Simulation summary

## TiSnSe4, freestanding sheet, both in-plane lattice constants changed by +2.4%
DFT-PBE results
remark: doubtful
density of states within about 0.2 eV of the Fermi level: 0.247 states/eV per atom

## L12 InPt3
r2SCAN+rVV10 results
density of states within about 0.2 eV of the Fermi level: 0.722 states/eV per atom
mean Fermi velocity: 4.121 10⁵ m/s
shear modulus (Hill average): 74.75 GPa
Young's modulus (Hill average): 202.3 GPa
elastic constant C11: 299.6 GPa
elastic constant C12: 194.2 GPa

## CaYAl8 in Cmmm
PET-OMat-S (machine-learned potential) results
lowest optical phonon at the zone centre (negative if imaginary): 60.85 cm⁻¹

## WTiCAl in R3m
DFT-PBE results
lattice constant a: 3.029 Å
lattice constant c: 20.75 Å
density: 8.180 g/cm³
mean distance to the nearest neighbour: 2.282 Å

## YSc6N7 in C2/m, +2% biaxial strain in the (010) plane
DFT-PBE results
energy relative to the unstrained cell: 12.51 meV/atom
mean in-plane stress, positive in tension: 8.093 GPa

## CoFePtNi in Pmmm
DFT-PBE results
energy of formation: -0.15 eV per atom

## AgLi2F3 in Immm, at 4.5 GPa
PW91 results
theoretical band gap: 1.59 eV

## CdCu5 in P6/mmm
DFT-PBEsol results
bulk modulus: 127 GPa

## TaMoSe4 in Pm, on the lattice of TaMoS4
rev-vdW-DF2 results
mean distance to the nearest neighbour: 2.523 Å
mean distance from the Se site to its 3 nearest neighbours: 2.532 Å

## CoNiSi4 in R-3m, -1% uniaxial strain parallel to [11-20]
DFT-PBEsol results
density of states within about 0.4 eV of the Fermi level: 0.199 states/eV per atom
energy relative to the unstrained cell: 0.907 meV/atom
uniaxial stress, positive in tension: -2.245 GPa

## CdZnSeTe in P3m1, -1.5% uniaxial strain along [1-100]
Stillinger-Weber (force field) results
lowest optical phonon at the zone centre (negative if imaginary): 68.65 cm⁻¹

## AlBN2 in P-6m2
SevenNet-l3i5+D3(BJ) (machine-learned potential) results
volume: 11.9 Å³ per atom

## MnFe2Co4Ni5 in Pmmm, external pressure of 12 GPa
DFT-PBEsol results
lattice constant a: 3.431 Å
lattice constant b: 3.442 Å
lattice constant c: 10.19 Å
density: 9.596 g/cm³
mean distance to the nearest neighbour: 2.411 Å
shortest distance from Ni to its first shell of neighbours: 2.412 Å

## CsCl-type RuSi in Pm-3m
DFT (LDA) results
volume: 12.2 Å³ per atom

## BaSe3 in P-42_1m, -1.5% uniaxial strain parallel to [100]
GLLB-SC results
theoretical band gap: 1.90 eV
expt.: unstrained BaSe3 (P-421m): band gap = 1.6 eV (powder, optical absorption edge)

## ScPb2TaO6 in Pmm2
DFT-PBEsol results
volume: 13.6 Å³ per atom